| formula | symmetry | experimental value | functional | remark | result |
|---|---|---|---|---|---|
| orthorhombic Na₂PtZrO₅ | Pnma | - | r2SCAN meta-GGA | - | formation enthalpy -2.10 eV atom⁻¹ |
| tetragonal LaMoO₄ | P4/nmm | - | r2SCAN+U | - | crystallographic density D_x 5.62 g/cm³; energy relative to the most stable decomposition products 172 meV/atom |
| rhombohedral ZnMn₆O₇ | R3 | - | r2SCAN+U | - | bulk modulus B_0 123 GPa |
| monoclinic In₂MoO₅ | P2₁/c | - | r2SCAN meta-GGA | - | formation enthalpy -1.89 eV atom⁻¹ |
| tetragonal NaPbSmO₄ | P4₁22 | - | HSE06 hybrid DFT | 4f levels left out | computed bandgap 3.01 eV |
| calcite-type AlBO₃ | - | volume 7.91 Å³/atom (diffraction) | r2SCAN meta-GGA | - | atomic volume 7.9 Å^3/atom |
| orthorhombic PdGa₂Se₄ | Pnnm | - | r2SCAN+rVV10 | - | formation enthalpy -0.61 eV atom⁻¹ |
| monoclinic B₂O₂S | P2₁ | - | r2SCAN+rVV10 | - | crystallographic density D_x 1.96 g/cm³; energy relative to the most stable decomposition products 26 meV/atom; cohesive energy 6.13 eV atom⁻¹ |
| monoclinic LaW₂As₅ | P2₁/c | - | r2SCAN+rVV10 | - | net magnetization 0.00 Bohr magnetons per atom |
| cubic LuZn₁₁ | Pm3̄m | - | r2SCAN meta-GGA | - | net magnetization 0.00 Bohr magnetons per atom |
| rhombohedral NiPd₂Ag₂ | R3̄m | - | r2SCAN meta-GGA | - | net magnetization 0.00 Bohr magnetons per atom |
| tetragonal Fe₉BeAl₁₇ | P4/mmm | - | r2SCAN meta-GGA | - | formation enthalpy -0.22 eV atom⁻¹ |
| Ga2SiS5 | I-42d | - | r2SCAN+rVV10 | - | net magnetization 0.00 Bohr magnetons per atom |
| Mn2NbSn | Fm-3m | - | r2SCAN+rVV10 | - | formation enthalpy -0.15 eV atom⁻¹ |
| hexagonal HfNbMn₃Ga | P6₃mc | - | r2SCAN meta-GGA | - | highest magnetic moment on any atom 3.09 μ_B; saturation magnetisation μ_0M_s 0.00 T; Fermi-level spin polarization magnitude 0.00 %; energy of the lowest non-ferromagnetic order relative to the ferromagnetic state -135 meV per magnetic atom |
| tetragonal HfNb₃TeS | P4mm | - | r2SCAN meta-GGA | - | bulk modulus B_0 90 GPa |